We ran hybrid DFT (HSE06) on ZnSr₂O₂Cl₂ (C2/m) and found that its average volume per atom is 20.7 Å³ per atom.

When Rh5Co (P-3m1) (+0.5% biaxial strain in the (0001) plane) is calculated with DFT-PBEsol, the average volume per atom is 13.2 Å³ per atom.

When C₄H₁₀N₄O₂ (P2₁/c) is calculated with HSE06+D3, the average volume per atom is 7.9 Å³ per atom. In the lab, it shows a volume of 8.16 Å³/atom (173 K, diffraction).

We ran DFT-PBEsol on AgCd2InSe4 (Cm) and found that its average volume per atom is 27.8 Å³ per atom.

When Hf₆NO (P3̄) is calculated with DFT-PBEsol, the average volume per atom is 16.9 Å³ per atom.

We ran GFN1-xTB (tight binding) on CdCu₇ (Fm3̄m) (5 GPa) and found that its average volume per atom is 13.6 Å³ per atom.

When Cu4InSn2Sb (I4/mmm) is calculated with PET-OMat-S (machine-learned potential), the average volume per atom is 20.1 Å³ per atom.

When PtPd₂Ti₃Ge₂Si (Amm2) (uniaxial [001] strain of +1%) is calculated with PET-OMat-S (machine-learned potential), the average volume per atom is 15.6 Å³ per atom.

We ran MACE-MPA-0 (machine-learned potential) on Nb2PtCo3 (R-3m) (+1% uniaxial strain along [1-100]) and found that its average volume per atom is 13.8 Å³ per atom.

When In2AsP (P4/mmm) is calculated with DFT-PBEsol, the average volume per atom is 21.4 Å³ per atom.

We ran DFT (r2SCAN) on TiKCs₂F₆ (Fm3̄m) ((111) biaxial strain, ε = -0.75%) and found that its average volume per atom is 18.7 Å³ per atom. When unstrained TiKCs2F6 (Fm-3m) is measured, the volume is 18.93 Å³/atom (diffraction).

We ran r2SCAN+rVV10 on PdS2Br6 (P-1) (at 2 GPa) and found that its average volume per atom is 25.7 Å³ per atom.

When Ti6O (P-31m) (+1% uniaxial strain along [0001]) is calculated with GFN1-xTB (tight binding), the average volume per atom is 15.9 Å³ per atom. Experimentally, unstrained Ti6O (P-31m) has a volume of 15.43 Å³/atom (diffraction).

We ran PET-OMat-S (machine-learned potential) on AlPtSr (P2₁3) and found that its average volume per atom is 25.7 Å³ per atom.

When AgCu₄Ir (P3m1) (uniaxial [112̄0] strain of +1%) is calculated with DFT (LDA), the average volume per atom is 12.5 Å³ per atom.

We ran MACE-MPA-0 (machine-learned potential) on NiZr₂SbP (P6₃/mmc) and found that its average volume per atom is 18.4 Å³ per atom.

When AlZn₂LiO₄ (I4̄2m) is calculated with MACE-MPA-0 (machine-learned potential), the average volume per atom is 11.5 Å³ per atom.

We ran vdW-DF2 on SrCu3Si4O12 (Im-3) and found that its average volume per atom is 9.3 Å³ per atom.

We ran rev-vdW-DF2 on PtSnO₄ (Cmmm) ((100) biaxial strain, ε = -1.5%) and found that its average volume per atom is 11.5 Å³ per atom.

We ran EAM (force field) on Au₃Co₂Ti₃ (P6̄2m) (4 GPa) and found that its average volume per atom is 15.8 Å³ per atom.

We ran DFT (r2SCAN) on SnCr₂C (R3m) and found that its average volume per atom is 13.6 Å³ per atom.

We ran PET-MAD-S 1.6 (machine-learned potential) on BeLiNaGeSe₄ (I4̄) (uniaxial [001] strain of -1%) and found that its average volume per atom is 23.1 Å³ per atom.

We ran DFT-PBEsol on MnCo3Pt2Ni2 (P-4m2) and found that its average volume per atom is 12.0 Å³ per atom.

We ran DFT-PBEsol on ordered Ba₀.₂₅Sr₀.₇₅Se₀.₂₅Te₀.₇₅ (Amm2) ((010) biaxial strain, ε = -1%) and found that its average volume per atom is 35.3 Å³ per atom.

When Ti₃SiC (Cmcm) is calculated with hybrid DFT (HSE06), the average volume per atom is 13.3 Å³ per atom.

When Pb6ZnSTe6 (R3m) is calculated with DFT (r2SCAN), the average volume per atom is 32.3 Å³ per atom.

When Fe₆Si (R3̄m) (FM) is calculated with DFT-PBEsol, the average volume per atom is 10.7 Å³ per atom.

We ran DFT (r2SCAN) on C₄H₇I₂NS₂ (Cc) (uniaxial [010] strain of +2.4%) and found that its average volume per atom is 16.0 Å³ per atom. When unstrained C4H7I2NS2 (Cc) is measured, the volume is 15.58 Å³/atom (293 K, diffraction).

When LiLaPd (P-62m) is calculated with DFT (r2SCAN), the average volume per atom is 22.5 Å³ per atom.

We ran optB88-vdW on ScZn₂PN₄ (I4̄) and found that its average volume per atom is 11.7 Å³ per atom.

When Ti2Nb2WRu3 (P4/mmm) is calculated with DFT-PBEsol, the average volume per atom is 15.2 Å³ per atom.

We ran MACE-MPA-0 (machine-learned potential) on Bi₄ScY₃O₁₂ (Pm) and found that its average volume per atom is 15.5 Å³ per atom.